DFT results

* InLa2N4Sc (P4/mmm, tetragonal): PBEsol bulk modulus K 143 GPa
* Ba3Ca4O7 (Immm, orthorhombic): SevenNet-0 (machine-learned potential) enthalpy of formation -2.66 eV per atom
* CMo2Nb (Cmcm, orthorhombic): PBEsol (remark: without LO-TO splitting) maximum zone-center phonon frequency (no LO-TO splitting) 516 1/cm
* A15 AuNb3, +3% (111) biaxial strain: HISS volume 18.0 Å3/atom; vs lab value: unstrained AuNb3 (Pm-3n): volume 17.73 Å³/atom (diffraction)
* Ta10CoCu (C2/m): PBEsol enthalpy of mixing ΔH_mix from the Cmmm end members Ta5Cu and Ta5Co 0.139 meV per atom, Poisson's ratio (Voigt–Reuss–Hill average) 0.353, polycrystalline longitudinal elastic wave velocity vl 4.311 km/s, aggregate shear-wave velocity VS 2.053 km/s, θD from elastic constants 269.5 K
* B2NP (Pmn21, orthorhombic), pressurized to 12 GPa: r2SCAN a-axis length 2.829 Å, unit cell dimension b 4.997 Å, length of lattice vector c 4.664 Å, mass per unit volume 3.354 g/cm3, mean distance to the closest neighbouring atom 1.657 Å, minimum first-shell distance around N 1.562 Å
* SnTaTi2 (Fm-3m, cubic): r2SCAN volume 17.7 Å3/atom
* LaCoO3 (R-3c): PBEsol enthalpy of formation -2.32 eV per atom; vs lab value: formation enthalpy -1232 kJ/mol (powder, 298.15 K, acid solution calorimetry)
* AlGe3C3N (Pm): HISS volume 11.4 Å3/atom
* GaNZr2 (R3m, rhombohedral): r2SCAN bulk resistivity × MFP, basal plane 14.51 10⁻¹⁶ Ω m², ρ0 × λ (∥ c) 24.58 10⁻¹⁶ Ω m²
* Ga2TeS (P63mc), +1.6% biaxial strain in the (0001) plane: r2SCAN+D3(BJ) lowest optical phonon frequency at Γ (imaginary shown as negative) 18.08 1/cm
* ordered Sc0.6Al0.4N (C2/m, monoclinic): HSE06 computed Eg (direct) 2.711 eV